Calculated properties

| compound | space group | system | method | remark | result | experiment |
|---|---|---|---|---|---|---|
| Ga₂AgHf | P4/mmm | -3% equibiaxial strain in (001) | DFT (r2SCAN) | - | lattice constant a 4.051 Å; lattice constant c 4.034 Å; density 10.68 g/cm³; mean distance to the nearest neighbour 2.858 Å; shortest distance from Hf to its first shell of neighbours 2.858 Å; longest distance from Hf to its first shell of neighbours 2.864 Å | - |
| Fe4Co3Pt | Cmmm | - | DFT (r2SCAN) | - | density of states within about 0.2 eV of the Fermi level 0.714 states/eV per atom; spin polarisation near the Fermi level -63.22 %; largest spin moment on one atom 3.110 μB | - |
| LuCsS₂O₈ | C2/m | - | DFT-PBE | - | lattice constant a 9.394 Å; lattice constant b 5.417 Å; lattice constant c 8.806 Å; density 3.706 g/cm³; mean distance to the nearest neighbour 1.690 Å; β of the conventional cell 90.53 ° | - |
| Li₂SrSi₂ | I4/mmm | - | DFT (r2SCAN) | - | volume 21.4 Å³/atom | - |
| CrLaGe₃ | P6₃/mmc | +3% axial strain in the [11-20] direction | DFT (r2SCAN) | - | magnetic moment 0.37 μB/atom | unstrained CrLaGe3 (hexagonal, P63/mmc): saturation moment per atom 0.25 μB |
| Ge | - | - | DFT-PBE | - | volume 24.0 Å³/atom | volume 22.64 Å³/atom (298 K, diffraction) |
| PtHfS₂Se₂ | Pm | uniaxial [010] strain of -3%, laterally clamped | GW (G₀W₀@PBE) | - | calculated band gap 0.91 eV | - |
| B1 InAs | - | - | DFT (r2SCAN) | - | volume 22.9 Å³/atom | InAs (F-43m): volume 27.79 Å³/atom (diffraction) |
| Ta₅HfC₆ | P-3m1 | - | DFT (r2SCAN) | - | formation energy -0.82 eV/atom | - |
| Ge₂BiSb₃Te₈ | Cm | pressure: 4.5 GPa | PET-OMat-S (machine-learned potential) | - | volume 28.1 Å³/atom | - |
| RuPd2NiGe2 | P-4m2 | +1% biaxial strain in the (001) plane, other dimensions held | PET-MAD-S 1.6 (machine-learned potential) | - | energy relative to the unstrained cell 3.081 meV/atom; mean in-plane stress, positive in tension 3.348 GPa | - |
| GaInSSe | P-6m2 | -3% axial strain in the [1-100] direction | GW (G₀W₀@PBEsol) | - | calculated smallest direct gap 1.510 eV | - |
| Si4Ge3Sn | Pm | -2% biaxial strain in the (001) plane | GFN1-xTB (tight binding) | - | volume 23.4 Å³/atom | - |
| HgCdS₂ | P-4m2 | -1% axial strain in the [110] direction | Stillinger-Weber (force field) | without LO-TO splitting | highest zone-center phonon 368 cm-1 | - |
| TiHf₃S₈ | P-4m2 | - | DFT-PBE | - | volume 19.9 Å³/atom | - |
| TiCs₃F₇ | P4/mbm | +2.4% equibiaxial strain in (001) | DFT-PBE | - | lattice constant a 8.872 Å; lattice constant c 6.235 Å; density 3.922 g/cm³; mean distance to the nearest neighbour 2.325 Å; shortest distance from Ti to its first shell of neighbours 1.891 Å; longest distance from Ti to its first shell of neighbours 1.896 Å | unstrained TiCs3F7 (K3SiF7 type, P4/mbm): a = 8.473, c = 6.313 Å |